Crystal  Symmetry  Case  Method  Remark  Result  experimental value
SrMnInF7  C2/c, No. 15  -  PBE+U  -  largest spin moment on one atom 4.660 μB  -
MnS (manganous sulfide)  Cmc21, No. 36  -2.25% uniaxial strain along [100]  revPBE  -  largest spin moment on one atom 3.959 μB  unstrained MnS (α, Fm-3m): ordered moment = 5 μB (for Mn, 4.2 K)
FeNiO2  C2/m, No. 12  +1% biaxial strain in the (100) plane  revPBE  -  largest spin moment on one atom 3.530 μB; energy relative to the unstrained cell 1.487 meV/atom; mean in-plane stress, positive in tension 1.680 GPa  -
Sc3MnGe3  Pnma  -  PBE  -  largest spin moment on one atom 2.640 μB  -
CdMnTe2  P3m1  -  mBJ  not the ground state  largest spin moment on one atom 4.408 μB  -
BaMnAsBi  I-4m2, No. 119  on the lattice of BaMnSbBi  r2SCAN  -  largest spin moment on one atom 4.155 μB  -
Li5Cr4FeO10  R-3m, No. 166  -  r2SCAN  -  largest spin moment on one atom 4.120 μB  -
Sr2MgReO6  Fm-3m  -  PBE  doubtful  largest spin moment on one atom 0.735 μB  -
AgCrS2 (silver chromium disulfide)  R3m, No. 160  +2% biaxial strain in the (0001) plane  PBE+U  -  largest spin moment on one atom 3.325 μB; energy relative to the unstrained cell 5.038 meV/atom; mean in-plane stress, positive in tension 2.136 GPa  AgCrS2 (R3m): ordered moment = 2.66 μB (for Cr, at 1.5 K, by neutron diffraction, on a powder)
K3MoF6 (potassium hexafluoromolybdate(III))  Fm-3m, No. 225  -  PBEsol  -  largest spin moment on one atom 1.622 μB  -
Pb2FeAsO6  Fm-3m, No. 225  at 5 GPa  PBE  -  largest spin moment on one atom 4.069 μB  -
MgFe3Cr8O16  P-4m2, No. 115  -  r2SCAN  -  largest spin moment on one atom 3.590 μB  -
WTi3O8  Cmmm, No. 65  -  r2SCAN  -  largest spin moment on one atom 0.710 μB  -
Li2CuW2O8  P-1, No. 2  -  r2SCAN  -  largest spin moment on one atom 0.668 μB  ordered moment = 0.65 μB (for Cu, 1.5 K, neutron powder diffraction)
CaMnO2  I41/amd  -  LDA (VWN)  -  largest spin moment on one atom 4.351 μB  -
CuCl2 (copper dichloride)  -  2D form, -1.5% uniaxial strain in its plane, at right angles to a shortest lattice vector  PBE  -  largest spin moment on one atom 0.058 μB; energy relative to the unstrained cell 0.476 meV/atom; uniaxial stress, positive in tension -0.060 N/m  -
CrMnSbO6  P42nm, No. 102  -  PBE+U  -  largest spin moment on one atom 3.060 μB  -
Rb2Fe3ZnF12  C2/m  -  PBE+U  -  largest spin moment on one atom 4.420 μB  -
WVMo2O8  Pmmm  -  PBE  doubtful  largest spin moment on one atom 0.565 μB  -
BaNiIn4  Pmma, No. 51  -  PBE  -  largest spin moment on one atom 0.000 μB  -
NaCo2TlO4  C2/m, No. 12  -  r2SCAN  -  largest spin moment on one atom 2.750 μB  -
TaTiN2  P-6m2, No. 187  -  HSE06+D3(BJ)  -  largest spin moment on one atom 0.553 μB  -
cubic V4GaS8  -  +2.4% uniaxial strain along [001]  PBE  -  largest spin moment on one atom 1.211 μB; energy relative to the unstrained cell 2.971 meV/atom; uniaxial stress, positive in tension 2.278 GPa  unstrained V4GaS8 (rhombohedral lacunar spinel, R3m): ordered moment = 0.22 μB (for V, 1.5 K, powder neutron diffraction)
cubic double perovskite Sr2MnWO6  Fm-3m  -  PBEsol  -  largest spin moment on one atom 3.610 μB  Sr2MnWO6 (P21/c): ordered moment = 4.54 μB (for Mn, 2.4 K, neutron powder diffraction)